Computed values

We ran PBE on Ba2LaNbO6 in Fm-3m, #225 (lattice fixed to that of Ba2YNbO6) and found that its B_0 is 173 GPa. We ran PBEsol on Ce2YO3 in P-3m1, #164 and found that its B_0 is 163 GPa. When Ba2ZrRuO6 in Fm-3m, #225 (lattice fixed to that of Ba2TiRuO6) is calculated with PBEsol, the B_0 is 246 GPa. When cubic perovskite BaZrO3 (lattice fixed to that of SrZrO3) is calculated with PBE, the B_0 is 179 GPa. We ran PET-OMat-S (machine-learned potential) on Mg in C2/m and found that its B_0 is 30 GPa. Measurements on Mg (P63/mmc) find a bulk modulus of 34.6 GPa (single crystal, from single-crystal elastic constants). When Cd4Sn2S4TeSe in Amm2, #38 is calculated with PET-OMAD-S (machine-learned potential), the B_0 is 47 GPa. When Co5PdNi in Cm is calculated with EAM (force field), the B_0 is 172 GPa. We ran LDA on cubic As2O3 and found that its B_0 is 22 GPa. Experiment gives it a bulk modulus of 10.78 GPa (high-pressure XRD). When NaBiS2 in R-3m, #166 (at 4.5 gigapascals) is calculated with PBEsol, the B_0 is 64 GPa. We ran PET-OMat-S (machine-learned potential) on Ga4As3 in R-3m, #166 and found that its B_0 is 53 GPa. When Sb in Pm-3m, #221 is calculated with PBEsol, the B_0 is 65 GPa. In experiments on Sb (R-3m), the bulk modulus is 41.1 GPa (298 K). When Co2PI in P-6m2 is calculated with PET-OMat-S (machine-learned potential), the B_0 is 99 GPa. When CdAlS2F in P4/mmm (on the lattice of PbAlS2F) is calculated with LDA, the B_0 is 72 GPa. We ran r2SCAN on rock-salt SnS in Fm-3m (on the lattice of SnSe) and found that its B_0 is 37 GPa. Measurements on SnS (Pnma) find a bulk modulus of 36.6 GPa (synchrotron powder XRD under pressure). We ran PET-OMAD-S (machine-learned potential) on Al3As2Sb in P3m1, #156 (lattice fixed to that of Ga3As2Sb) and found that its B_0 is 63 GPa. We ran PET-OMAD-S (machine-learned potential) on In2GaPAs2 in P3m1, #156 and found that its B_0 is 59 GPa. We ran PBEsol on Ag in Fm-3m, #225 and found that its B_0 is 119 GPa. In experiments on Ag (Fm-3m), the bulk modulus is 105 GPa (adiabatic). When LaPtBi in F-43m (on the lattice of DyPtBi) is calculated with r2SCAN, the B_0 is 131 GPa. When rock-salt NbC (lattice fixed to that of NbN) is calculated with PET-MAD-S 1.6 (machine-learned potential), the B_0 is 272 GPa. As measured, unstrained NbC (NaCl type, Fm-3m) has a bulk modulus of 311 GPa. We ran PET-OMat-S (machine-learned potential) on Ca6N2PAs in P4/mmm, #123 and found that its B_0 is 62 GPa. We ran MEAM (force field) on tetrataenite (NiFe) and found that its B_0 is 180 GPa. When bcc Cr is calculated with PBE (remark: doubtful), the B_0 is 260 GPa. In experiments on it, the bulk modulus is 200 GPa (bcc, powder, 300 K, XRD compression curve in DAC). When MgZn5O6 in Cm, #8 is calculated with rigid-ion Morse (force field), the B_0 is 145 GPa. We ran LDA on BaSrNb2O6 in Fm-3m and found that its B_0 is 203 GPa. We ran MACE-MPA-0 (machine-learned potential) on Mn6ZnAlC2 in P4/mmm, #123 and found that its B_0 is 158 GPa. When Ba2FeNbO6 in P4/mmm, #123 is calculated with PET-OMat-S (machine-learned potential) (remark: not the ground state), the B_0 is 139 GPa. We ran PET-OMat-S (machine-learned potential) on Co6HfSiGe5 in P6mm, #183 and found that its B_0 is 177 GPa. We ran PBE on ScAlN2 in P4/mmm, #123 (at 6 gigapascals) and found that its B_0 is 238 GPa. We ran MACE-MPA-0 (machine-learned potential) on GeTiCSn in Pmm2, #25 (remark: doubtful: it relaxed to a cell whose proportions differ from the given one's by over 8%) and found that its B_0 is 68 GPa. When PdNiGe2 in P21/m is calculated with PET-OMat-S (machine-learned potential), the B_0 is 124 GPa. When BaRh2 in Fd-3m, #227 is calculated with PBEsol, the B_0 is 115 GPa. When bcc Fe (starting from a body-centered cubic lattice) is calculated with r2SCAN, the B_0 is 178 GPa. Experiment gives it a bulk modulus of 173 GPa (single crystal, from single-crystal elastic constants).